Computed values

ZnTe, (101̄0) surface slab, thickness of about 11 Å, with substitution of the outermost Te by Se by HSE06@PBE => computed E_g 2.42 eV
ε-FeSi by PBE => unit cell dimension a 4.448 Å, density ρ 6.336 g/cm3, mean NN distance 2.277 Å, smallest interatomic separation 2.277 Å; vs measured: a = 4.495 Å, density 6.1 g/cm³ (300 K)
rhombohedral SnGeSeTe [#160], (112̄0) face, film thickness 4.2 Å by PBE (remark: doubtful: it includes the strain energy of another functional's geometry) => E_surf 0.14 J/m²
trigonal In₆PAs₃Sb₂ [#156], Cd_In (site 1 of 6), 1 of 18 replaced by r²SCAN (remark: doubtful: the moment doesn't fit the electron count, so bands are partly filled on this k-mesh) => total spin moment per cell 0.691 μB, largest on-site spin moment 0.059 μB
B2NP [Cm] by optB88-vdW => orientationally averaged effective hole mass (harmonic average) 0.392 m_e
tetragonal AgI [#139], S_I, -0.8% biaxial strain in the (001) plane, 1/16 doping by PBEsol => unit cell dimension a 4.198 Å, c-axis length 5.941 Å, mean dopant–neighbour distance over the 6 closest atoms 2.608 Å, atomic volume change ΔΩ/Ω_0 -1.444 %
rhombohedral MoS₂, nanosheet, 2-layer stack by vdW-DF2 => ionization energy 5.84 eV; vs measured: MoS2 (2H monolayer, P63/mmc): ionisation energy 6.02 eV (monolayer, UPS)
hexagonal Ni₂P, (101̄0) face, film thickness 20.1 Å by LDA => density of states within about 0.2 eV of the Fermi energy 0.594 states/eV per atom
rhombohedral InSe by HSE06@PBE => computed direct band gap 0.849 eV; vs measured: smallest direct gap 1.35 eV (rhombohedral)
orthorhombic WMoSe₄ [#51], nanosheet, 2-layer stack by PBE+D3(BJ) => CBM effective mass 0.67 m_e
Al6PAs2Sb3 [P3m1], neutral Sb vacancy (site 2 of 3), 48-atom cell by PBEsol => avg. 1NN radial relaxation around the defect (+ outward, − inward) -0.337 Å, largest displacement of a host atom 0.461 Å
V6As5P [P-62m] by optB88-vdW => volume per atom 15.3 A^3/atom
Ta2WRu [P4/mmm], (110) surface, 4.5 Å film by MACE-MPA-0 (machine-learned potential) => E_surf 2.56 J/m²
B1 CsBr, (0 0 1) face, film thickness 7.2 Å by MACE-MPA-0 (machine-learned potential) => E_surf 0.10 J/m²
rhombohedral Cd₄HgSSe₄ [#160], (112̄0) face, film thickness 6.4 Å by PBE (remark: doubtful: it includes the strain energy of another functional's geometry) => E_surf 0.27 J/m²
orthorhombic InGaN₂ [#26], (0 1 0) face, film thickness 17.5 Å by PBE0@PBE => computed direct band gap 2.089 eV; vs measured: In0.5Ga0.5N (alloy, wurtzite, P63mc): band gap 1.75 eV (film, 295 K, optical absorption)